First-principles data

[DFT (PBEsol)] tetragonal K₅AuO₂S in P4/mmm, tetragonal: heat of formation = -1.06 eV/atom
[DFT (PBEsol)] chalcopyrite magnesium silicon phosphide in I-42d, tetragonal, at 1.5 GPa: volume = 20.3 Å^3/atom; vs experimental value: MgSiP2 (I-42d) at ambient pressure: volume = 20.65 Å³/atom (diffraction)
[PET-OMAD-S (machine-learned potential)] tetragonal VPd in P4/mmm, tetragonal: stiffness matrix element C44 = 137.3 GPa, Hill-averaged Poisson ratio = 0.262, longitudinal sound velocity vl (polycrystalline) = 6.159 km s⁻¹, vt (polycrystal) = 3.496 km s⁻¹, Debye temperature ΘD from the average sound velocity = 484.9 K
[PET-MAD-S 1.6 (machine-learned potential)] monoclinic K₂LaBiSe₄ in P2/m, monoclinic: Debye temperature ΘD from the average sound velocity = 209.9 K
[optB86b-vdW] cubic FeCo₂Ga in Fm-3m, cubic, +2.4% biaxial strain in the (001) plane: volume = 11.6 Å^3/atom; vs experimental value: unstrained FeCo2Ga (Fm-3m): volume = 11.80 Å³/atom (diffraction)
[BEEF-vdW] MgHfAgZn in F-43m: heat of formation = -0.08 eV/atom
[DFT (PBEsol)] Mn8N in Fm-3m (remark: doubtful; without LO-TO splitting): maximum zone-center phonon frequency (no LO-TO splitting) = 649 cm^-1
[PBE0] rhombohedral Cd₆ZnS₂Se₅ in R3m, rhombohedral: calculated smallest direct gap = 2.224 eV
[SCAN0] tetragonal ZnSc₂SnN₄ in I-4, tetragonal: calculated smallest direct gap = 4.748 eV
[r2SCAN+D3(BJ)-ATM] double perovskite strontium aluminum niobate, +0.8% uniaxial strain along [110]: lowest zone-center optical phonon frequency (negative if imaginary) = 28.02 cm^-1, average electronic part of the relative permittivity = 4.238, direction-averaged n(0) = 2.058
[DFT-LDA] orthorhombic HfAl₅ in Cmmm, orthorhombic: DOS within ~0.2 eV of EF = 0.535 states/eV per atom
[rVV10] monoclinic TiZn₅ in P2/m, monoclinic: DOS within ~0.4 eV of EF = 0.465 states/eV per atom
[r2SCAN meta-GGA] tetragonal CuTlSe₂ in I-42d, tetragonal: volume = 25.7 Å^3/atom; vs experimental value: volume = 24.81 Å³/atom (diffraction)
[DFT (PBEsol)] monoclinic Al₂BNP₂ in Cm, monoclinic: heat of formation = -0.59 eV/atom
[DFT (PBEsol)] monoclinic Sn₅GeSi₄C₂ in Cm, monoclinic, +2% biaxial strain in the (001) plane, other dimensions held: lowest zone-center optical phonon frequency (negative if imaginary) = 56.50 cm^-1
[GW (G0W0@PBEsol)] Ca2ICl3 in Cm: calculated band gap Eg = 6.65 eV